First-principles data

DFT-PBEsol predicts that Nb3WC2N2 [P3m1] has an electronic DOS in a window of about ±0.2 eV centered on the Fermi energy of 0.256 states/eV per atom. DFT-HSE06 predicts that La₆Mn₂InGaS₁₄ [#143] (no spin) has a cell volume per atom of 22.7 Å3/atom. DFT-r2SCAN predicts that In₃GaTe₄ [#47] (-2.4% uniaxial strain along [010]) has a length of lattice vector a of 4.382 angstrom, a b of 5.995 angstrom, a length of lattice vector c of 8.773 angstrom, a density ρ of 6.661 g/cc, an average nearest-neighbor distance of 2.998 angstrom and a minimum first-shell coordination distance d_min of Te of 2.998 angstrom. DFT-r2SCAN gives LiLu₂NbO₆ [#14] a calculated energy band gap of 4.01 eV. r2SCAN+rVV10 gives Ge₅H₁₀N₂Te₂ [#15] (at 6 GPa) an electron band mass of 0.66 m0. r2SCAN+rVV10 predicts that Mo₄Te₇Se [#8] (-1.2% biaxial strain in the (100) plane) has a cell volume per atom of 24.7 Å3/atom. DFT-r2SCAN gives Mn₅Co [#38] (remark: doubtful: a missing or small moment may come from starting with too little spin, or none) a ΔH_f of 0.46 eV/atom. DFT (LDA) predicts that PdHF₆ [#12] has an electronic DOS in a window of about ±0.2 eV centered on the Fermi energy of 0.754 states/eV per atom. mBEEF predicts that InNi₄ [#71] (spins ferromagnetic) has an electronic DOS in a window of about ±0.4 eV centered on the Fermi energy of 0.739 states/eV per atom, a spin polarization near the Fermi level of -53.16 % and a largest on-site spin moment of 0.777 μB. SevenNet-0 (machine-learned potential) predicts that Pd₃Sn [#194] has a ΔH_f of -0.49 eV/atom. DFT-PBEsol gives Ga₂Al₅N₄Bi₃ [#160] an electronic DOS in a window of about ±0.4 eV centered on the Fermi energy of 0.228 states/eV per atom. DFT-r2SCAN predicts that KV₂Br₆ [#162] (spins alternating (0001) planes) has a net magnetization of 0.00 μ_B/atom. DFT-HSE06 predicts that Ba₂BiSbO₆ [#148] (-1% biaxial strain in the (0001) plane) has a calculated energy band gap of 2.91 eV. rVV10 gives C₂N₂Se₃ [#62] (remark: without LO-TO splitting) a highest phonon wavenumber at q = 0 (without LO–TO splitting) of 2098 cm⁻¹. In experiments on it, the highest zone-centre phonon is 2130 cm⁻¹ (powder, ATR FT-IR). DFT-PBEsol predicts that WSi₂ [#62] has a cell volume per atom of 14.0 Å3/atom. In experiments on WSi2 (I4/mmm), the volume is 13.48 Å³/atom (diffraction). B3PW91 gives Li₂HgSnS₂Te₂ [#40] a calculated energy band gap of 0.59 eV. r2SCANh gives Hf2NbVO8F2 [Cm] (at 2 GPa) a calculated direct band gap of 4.369 eV. PET-MAD-S 1.6 (machine-learned potential) gives Ca3Sn2GeF18 [R32] a C44 of 41.10 GPa, a Voigt-Reuss-Hill Poisson ratio ν_VRH of 0.276, a polycrystalline longitudinal sound velocity of 4.218 km s⁻¹, a speed of sound (shear waves, polycrystal) of 2.345 km s⁻¹ and a θ_D from the mean sound velocity of 318.1 K. DFT-PBEsol predicts that Cs₂MgClI₃ [#71] has a θ_D from the mean sound velocity of 114.9 K. DFT-PBEsol predicts that Bi₂SbS₄ [#74] (+1% uniaxial strain along [100]) has an electronic DOS in a window of about ±0.4 eV centered on the Fermi energy of 0.336 states/eV per atom, a total energy per atom referenced to zero strain of 0.107 meV atom⁻¹ and a uniaxial stress σ (positive in tension) of 0.136 GPa. DFT-r2SCAN predicts that ScPt6Ag [P4/mmm] (-0.8% biaxial strain in the (001) plane) has a strain perpendicular to the (001) plane of 0.940 %. PET-OMat-S (machine-learned potential) predicts that Fe₄CoPd₃B₄ [#38] has a softest optical mode frequency at q = 0 (negative if unstable) of 66.83 cm⁻¹. DFT-r2SCAN predicts that Ag₂CuAlSe₄ [#82] (+3.6% uniaxial strain along [001], other dimensions held) has an electronic DOS in a window of about ±0.2 eV centered on the Fermi energy of 0.789 states/eV per atom, a total energy per atom referenced to zero strain of 6.257 meV atom⁻¹ and a uniaxial stress σ (positive in tension) of 2.397 GPa. GFN1-xTB (tight binding) gives Ga2Al3BAs6 [Cm] a θ_D from the mean sound velocity of 317.6 K. HSE06+D3(BJ) gives C₅H₄I₂OS₂ [#15] a calculated direct band gap of 2.956 eV, a reciprocal of the direction-averaged inverse hole effective mass of 0.852 m0, a G_VRH of 7.53 GPa, a Young's modulus (Voigt–Reuss–Hill average) of 18.73 GPa and a Voigt-Reuss-Hill Poisson ratio ν_VRH of 0.244. DFT-HSE06 predicts that ZrAg₆Al [#123] has a cell volume per atom of 18.1 Å3/atom. DFT-PBEsol gives NbWAgCu [#25] a calculated energy band gap of 0.00 eV. HISS predicts that Nb₅Si₃ [#140] (+3% uniaxial strain along [100], other dimensions held) has a calculated energy band gap of 0.00 eV. In experiments on unstrained Nb5Si3 (I4/mcm), the band gap is 0 eV (metallic, no gap). DFT-r2SCAN predicts that MgHg2STe2 [Cm] (at 1 GPa) has a cell volume per atom of 30.6 Å3/atom. DFT-PBEsol gives InCuAl2O4 [P-6m2] (-0.75% uniaxial strain along [11-20]) a mean transverse strain ε_trans of 0.137 %. DFT-HSE06 predicts that V₂AlC [#160] has an electronic DOS in a window of about ±0.2 eV centered on the Fermi energy of 0.353 states/eV per atom and a mean magnitude of the group velocity on the Fermi surface of 5.262 10⁵ m/s. DFT-PBEsol predicts that Mg₂VTaN₄ [#10] has a cell volume per atom of 9.8 Å3/atom.